With r2SCAN, we obtain for Sr3ZrTi2O9 (space group P-3m1) an atomic volume of 12.7 Å³ per atom. With r2SCAN+rVV10, we obtain for tetragonal Ce4GePo3 (space group I4/mmm) an atomic volume of 33.9 Å³ per atom. Calculations on monoclinic Ca3ErTi4O12 (space group Pm) with r2SCAN+U yield an atomic volume of 11.2 Å³ per atom. With r2SCAN, we obtain for monoclinic CrTi4S8 (space group C2/m) an atomic volume of 18.1 Å³ per atom. With r2SCAN, we obtain for rhombohedral NaSc2PaS6 (space group R3) an atomic volume of 23.2 Å³ per atom. Calculations on trigonal TlPbBiCl6 (space group P-31c) with r2SCAN+rVV10 yield an atomic volume of 33.3 Å³ per atom. With r2SCAN, we obtain for Sr2Pd4CuSn3 (space group P-4m2) an atomic volume of 22.2 Å³ per atom. With r2SCAN+rVV10, we obtain for tetragonal CsAgO (space group I4/mmm) an atomic volume of 26.2 Å³ per atom. When CsAgO (I4/mmm) is measured, the volume is 26.96 Å³/atom (diffraction). Calculations on Zr2PdAl3 (space group P63/mmc) with r2SCAN yield an atomic volume of 17.3 Å³ per atom. With r2SCAN, we obtain for La3Co2Cu4 (space group C2/m) an atomic volume of 20.5 Å³ per atom. Calculations on orthorhombic MgPtZn2 (space group Pnma) with r2SCAN yield an atomic volume of 16.8 Å³ per atom. Calculations on CaCo6Ga6 (space group Immm) with r2SCAN yield an atomic volume of 13.8 Å³ per atom. With r2SCAN+U, we obtain for hexagonal GaVO3 (space group P6_3/mmc) an atomic volume of 10.4 Å³ per atom. With r2SCAN, we obtain for tetragonal BaGa3Al (space group I4mm) an atomic volume of 22.7 Å³ per atom. With r2SCAN+U+rVV10, we obtain for orthorhombic Tl2VI2Br4 (space group Immm) an atomic volume of 32.1 Å³ per atom. Calculations on monoclinic C11H17NO4 (space group Cc) with r2SCAN+rVV10 yield an atomic volume of 8.7 Å³ per atom.